{"formula": "nickel diantimonide", "sg": "Pa3̄, #205", "xc": "SevenNet-0 (machine-learned potential)", "volume [Å³ per atom]": 21.0, "measured": "NiSb2 (Pnnm): volume = 19.00 Å³/atom (diffraction)"}
{"formula": "Ta₆FeGa₂", "sg": "P6̄2m, #189", "xc": "PBEsol", "volume [Å³ per atom]": 16.3}
{"formula": "PtGeS₄", "sg": "P2/m, #10", "xc": "rev-vdW-DF2", "volume [Å³ per atom]": 19.2}
{"formula": "Hf3Zn2", "sg": "P4/mmm", "xc": "r2SCAN", "volume [Å³ per atom]": 18.6}
{"formula": "Ba₂SrCl₆", "sg": "Immm, #71", "xc": "PET-OMat-S (machine-learned potential)", "volume [Å³ per atom]": 32.3}
{"formula": "Zn₅SeTe₄", "sg": "I4̄m2, #119", "xc": "HSE06", "volume [Å³ per atom]": 27.8}
{"formula": "Rh₂Co₃", "sg": "R3̄m, #166", "xc": "r2SCAN", "volume [Å³ per atom]": 12.3}
{"formula": "Ir₃Si₂", "sg": "P3̄m1, #164", "xc": "r2SCAN+SOC", "volume [Å³ per atom]": 14.1}
{"formula": "Ni₂AuSn₄", "sg": "R3̄m, #166", "xc": "PBEsol", "volume [Å³ per atom]": 19.4}
{"formula": "Zr₄Ti₄CuAg₃", "sg": "Cm, #8", "xc": "r2SCAN", "volume [Å³ per atom]": 18.7}
{"formula": "Pt₅PdCo₄Ni₂", "sg": "Imm2, #44", "xc": "EAM (force field)", "volume [Å³ per atom]": 12.8}
{"formula": "Ca₂Fe₂O₄BrCl", "sg": "Cm, #8", "xc": "CHGNet 0.3.0 (machine-learned potential)", "volume [Å³ per atom]": 17.4}